Computed values

Q: What does DFT-LDA give for hexagonal GaP (biaxial ε∥ = -1.5%, (0001) plane)?
A: The mean electron mass is 0.30 electron masses.
Experimentally, GaP (F-43m) has an electron mass of 0.25 m_e (n-type, cyclotron mass, B along [100], pulsed-field cyclotron resonance).

Task: estimate the GGA-PBEsol result for TaN [P63/mmc].
Answer: density 15.51 g/cm³, mean distance to the nearest neighbour 2.196 Å, lattice constant a 2.943 Å, lattice constant c 5.567 Å and mean distance from the Ta site to its 6 nearest neighbours 2.196 Å
Measurements on it find a = 3.048, c = 4.918 Å (diffraction). Measurements on TaN (hexagonal, P-62m) find a density of 14.1 g/cm³ (directly measured, not X-ray density).

Task: estimate the GFN1-xTB (tight binding) result for GeSi5C2 [R3m] (+1% biaxial strain in the (0001) plane) (remark: doubtful: it relaxed to a cell whose proportions differ from the given one's by over 8%).
Answer: volume 16.7 Å³ per atom

Task: estimate the DFT-LDA result for NbSbI [P3m1].
Answer: density of states within about 0.2 eV of the Fermi level 0.875 states/eV per atom and mean Fermi velocity 3.404 10⁵ m/s

Task: estimate the GGA-PBEsol result for ordered PbTi0.5Hf0.5O3 [P4/mmm] (remark: doubtful).
Answer: mean electron mass 0.75 electron masses

Task: estimate the PBE+D3(BJ) result for trigonal Se [P3221] (+2.4% biaxial strain in the (11-20) plane).
Answer: energy relative to the unstrained cell 6.186 meV/atom and mean in-plane stress, positive in tension 1.689 GPa

Q: What does BLYP give for ordered W0.25Mo0.75N [P2/m] (+3% [010] uniaxial strain)?
A: The density of states within about 0.2 eV of the Fermi level is 0.446 states/eV per atom.

Task: estimate the PW91 result for Cd2Y [P6/mmm].
Answer: density of states within about 0.2 eV of the Fermi level 0.729 states/eV per atom and mean Fermi velocity 5.233 10⁵ m/s

Task: estimate the CHGNet 0.3.0 (machine-learned potential) result for a 2D sheet of Se2V.
Answer: lowest optical phonon at the zone centre (negative if imaginary) 73.90 cm⁻¹

Task: estimate the DFT-LDA result for H4AsF [P63mc].
Answer: volume 19.1 Å³ per atom

Task: estimate the GGA-PBE result for ordered ZnSe0.5Te0.5 [R3m] (biaxial ε∥ = -1%, (0001) plane).
Answer: lattice constant a 4.178 Å, lattice constant c 20.77 Å, density 5.352 g/cm³, mean distance to the nearest neighbour 2.525 Å, shortest distance from Te to its first shell of neighbours 2.613 Å and longest distance from Te to its first shell of neighbours 2.670 Å

Task: estimate the GGA-PBE result for TaW [Cmmm].
Answer: density 17.79 g/cm³, mean distance to the nearest neighbour 2.789 Å, lattice constant a 3.240 Å, lattice constant b 4.628 Å, lattice constant c 4.541 Å and mean distance from the Ta site to its 8 nearest neighbours 2.807 Å

Q: What does MACE-MPA-0 (machine-learned potential) give for S10Ta3V [Pmm2] (at 3 GPa)?
A: The volume is 21.1 Å³ per atom.

Q: What does GGA-PBEsol give for B3 CZr?
A: The calculated smallest direct gap is 0.474 eV.

Q: What does GGA-PBE give for NV [P-6m2] (at the lattice parameters of TaN)?
A: The mean distance to the nearest neighbour is 2.238 Å and the mean distance from the V site to its 6 nearest neighbours is 2.238 Å.

Q: What does revTPSS give for LiSe2Ti [P-3m1] (at the lattice parameters of LiTiS2)?
A: The density of states within about 0.2 eV of the Fermi level is 0.441 states/eV per atom and the mean Fermi velocity is 4.431 10⁵ m/s.

Task: estimate the r2SCAN+D3(BJ) result for NbMoSe4 [Cm] (-0.75% uniaxial strain along [100]).
Answer: volume 20.8 Å³ per atom

Q: What does GGA-PBEsol give for Pd4GeSi3 [Cmc21]?
A: The density of states within about 0.4 eV of the Fermi level is 0.272 states/eV per atom.

Task: estimate the PBE+D3(BJ) result for ordered Li3OCl0.5Br0.5 [P4/mmm].
Answer: calculated smallest direct gap 4.606 eV

Task: estimate the SevenNet-0 (machine-learned potential) result for NbO6Sr2Zr [P4/mmm].
Answer: lowest optical phonon at the zone centre (negative if imaginary) -38.48 cm⁻¹

Task: estimate the HSE06@PBE result for ordered SnS0.8Se0.2 [Immm] (remark: doubtful: the step to a band edge, which was taken from another method's bands, may not hold here).
Answer: calculated smallest direct gap 0.268 eV
In experiments on SnS0.8Se0.2 (alloy, orthorhombic, Pnma), the smallest direct gap is 1.2 eV (film, UV-Vis transmission).

Task: estimate the SevenNet-l3i5+D3(BJ) (machine-learned potential) result for Ge2N4Si [P21/m] (biaxial ε∥ = -2.4%, (010) plane).
Answer: volume 11.3 Å³ per atom

Task: estimate the GGA-PBEsol result for B2FeNi [Amm2] (+1.5% [001]/[010] shear strain).
Answer: density of states within about 0.2 eV of the Fermi level 0.456 states/eV per atom, mean Fermi velocity 3.006 10⁵ m/s, spin polarisation near the Fermi level 5.85 %, largest spin moment on one atom 0.944 μB, energy relative to the unstrained cell 0.905 meV/atom and shear stress 2.486 GPa

Task: estimate the PBE+U result for FeO5SrY2 [P4/mbm].
Answer: lattice constant a 6.500 Å and lattice constant c 5.811 Å